{"formula": "NbTaP₂", "sg": "No. 8", "xc": "DFT (LDA)", "cell volume per atom [Å³ per atom]": 15}
{"formula": "Ru3VO6", "sg": "R3", "xc": "CHGNet 0.3.0 (machine-learned potential)", "cell volume per atom [Å³ per atom]": 11}
{"formula": "B₃V₃N₈", "sg": "No. 174", "case": "-1.5% uniaxial strain parallel to [1-100]", "xc": "DFT-r2SCAN", "cell volume per atom [Å³ per atom]": 10}
{"formula": "PtZrSi₂", "sg": "No. 26", "case": "+2% uniaxial strain parallel to [010]", "xc": "PET-OMAD-S (machine-learned potential)", "cell volume per atom [Å³ per atom]": 16}
{"formula": "NbTiHfN₃", "sg": "No. 44", "xc": "PET-MAD-S 1.6 (machine-learned potential)", "cell volume per atom [Å³ per atom]": 11}
{"formula": "Ca2OF2", "sg": "Cmmm", "case": "at 1.5 GPa", "xc": "PET-OMat-S (machine-learned potential)", "cell volume per atom [Å³ per atom]": 15}
{"formula": "TiBa₃O₅", "sg": "No. 140", "case": "(110) biaxial strain, ε = +0.5%", "xc": "rigid-ion Morse (force field)", "cell volume per atom [Å³ per atom]": 18}
{"formula": "orthorhombic iron diselenide", "case": "-1.2% uniaxial strain parallel to [010]", "xc": "PET-OMat-S (machine-learned potential)", "cell volume per atom [Å³ per atom]": 16, "lab value": "unstrained FeSe2 (Pnnm): volume 16.58 Å³/atom (diffraction)"}
{"formula": "ZrSnSe₄", "sg": "No. 82", "case": "(001) biaxial strain, ε = +1%", "xc": "DFT-r2SCAN", "cell volume per atom [Å³ per atom]": 33}
{"formula": "HfSnO4", "sg": "Cmmm", "xc": "DFT-PBE", "cell volume per atom [Å³ per atom]": 13}
{"formula": "PbSi₃C₂Ge₂", "sg": "No. 8", "xc": "PET-OMAD-S (machine-learned potential)", "cell volume per atom [Å³ per atom]": 17}
{"formula": "Sn₃SiGe₄", "sg": "No. 8", "case": "(001) biaxial strain, ε = +1%", "xc": "DFT-PBEsol", "cell volume per atom [Å³ per atom]": 27}
{"formula": "Lu₃GeN₃O₂", "sg": "No. 42", "xc": "DFT-r2SCAN", "cell volume per atom [Å³ per atom]": 12}
{"formula": "AlGaInP₃", "sg": "No. 8", "case": "Cm atomic arrangement with 57% mixed pairs", "xc": "DFT-PBE", "cell volume per atom [Å³ per atom]": 23}
{"formula": "CoNiSi4", "sg": "P4/mmm", "case": "+1% biaxial strain in the (001) plane", "xc": "DFT-PBEsol", "cell volume per atom [Å³ per atom]": 13}
{"formula": "YGa2N3", "sg": "Cmcm", "xc": "MACE-MPA-0 (machine-learned potential)", "cell volume per atom [Å³ per atom]": 12}